Al4 In1 Sb5 (space group P1), neutral vacant Al site (Va(Al)) (site 3 of 4), 30-site supercell, all Δμ = 0 relative to the elemental phases by DFT (PBEsol) (remark: doubtful) => formation energy 2.30 eV
Cd1 Mg1 O4 Zn2 (space group Cm), (010) surface plane, film 5.0 angstroms in thickness by HSE06@PBE => electron affinity 3.94 eV
Sr2BrCl2I (space group P-6m2) by r2SCAN meta-GGA (remark: doubtful: the cell and its end members may not have kept one structure) => energy of mixing from Sr2Br3I and Sr2Cl3I in the P-6m2 structure -0.535 meV/atom
SiGe5N8 (space group Pm), neutral Si-on-Ge antisite (site 5 of 5), 28-atom cell, from the pure elements by MACE-MPA-0 (machine-learned potential) => formation energy -2.28 eV
Pb1 S1 Sn1 Te1 (space group R3m), neutral vacant Te site (Va(Te)), 28-atom supercell by DFT (PBE) => theoretical widest gap near the Fermi level 0.487 eV, theoretical gap between filled and empty levels 0.000 eV
C1 Fe2 Si1 Th1 (space group Cmcm), neutral vacant Si site (Va(Si)), 30-atom supercell by DFT (PBEsol) (remark: doubtful) => mean outward shift of the defect site's first shell of neighbours -0.030 Å, largest shift of a host atom 0.133 Å
wurtzite GaN (space group P63mc), (10-10) surface, 11.0 Å film by DFT-LDA => electron affinity 4.42 eV; vs experiment: electron affinity = 4.06 eV ((10-10) face, scanning tunnelling spectroscopy in vacuum)
rhombohedral KNbO3 (space group R3m), neutral K vacancy, 35-atom cell, from the pure elements by DFT (PBE) => formation energy 4.30 eV
C1 Cs1 N1 S1 (space group Pnma), (100) surface plane, film 8.2 angstroms in thickness by r2SCAN meta-GGA => electron affinity 0.93 eV
HfTiC2 (space group Pmmn), Mo substituting for Ti, 1 in 8 by DFT (PBE) => lattice constant a 3.179 Å, lattice constant b 4.516 Å, lattice constant c 6.352 Å, mean distance from the doped site to its 6 nearest neighbours 2.213 Å, change in volume per atom -0.186 %
Mg1 S3 Zn2 (space group Cc), (010) surface plane, film 11.5 angstroms in thickness by MACE-MPA-0 (machine-learned potential) => surface energy 0.50 J/m²
Al1 As1 Ga3 P3 (space group Amm2) by DFT (PBE) (remark: doubtful: it includes the strain energy of another functional's geometry) => energy of mixing from Ga4P3As and Al4P3As in the Amm2 structure -2.114 meV/atom
cubic gallium phosphide by DFT (PBEsol) => volume 20.1 Å³ per atom; vs experiment: volume = 20.24 Å³/atom (diffraction)
sodium bismuth fluoride (space group R-3m), (11-20) surface plane, film 4.0 angstroms in thickness by rSCAN => electron affinity 2.10 eV
anatase titanium dioxide by BLYP (remark: doubtful: it includes the strain energy of another functional's geometry) => formation energy -3.19 eV per atom; vs experiment: formation enthalpy = -3.246 eV/atom (anatase, 298 K)
In1 Sn1 (space group Cmme) by DFT (PBE) => lattice constant a 4.569 Å, lattice constant b 4.634 Å, lattice constant c 10.56 Å, density 6.936 g/cm³, mean distance to the nearest neighbour 3.254 Å, shortest distance between two atoms 3.254 Å